{"compound": "FeNbF6", "space_group": "Fm-3m", "system": "neutral vacancy on the Nb sublattice (VNb), 32-atom cell", "method": "r2SCAN", "remark": "doubtful: the run may have ended in a false, metastable or unconverged electronic or spin state", "DOS within ~0.4 eV of E_F [states/eV per atom]": 0.273, "spin polarization near the Fermi level [%]": -99.47}
{"compound": "TiBi2", "space_group": "Fddd", "method": "r2SCAN+SOC", "calculated bandgap energy [eV]": 0.0}
{"compound": "2H-tungsten diselenide", "space_group": "P6_3/mmc", "method": "PET-OMat-S+D3(BJ) (machine-learned potential)", "cell volume per atom [Å³ per atom]": 20, "observed": "volume = 20.26 Å³/atom (diffraction)"}
{"compound": "ScHf2TaC4", "space_group": "P2/m", "system": "neutral Sc-on-Ta antisite defect (ScTa), 32-atom cell", "method": "OFR2", "DOS within ~0.4 eV of E_F [states/eV per atom]": 0.221}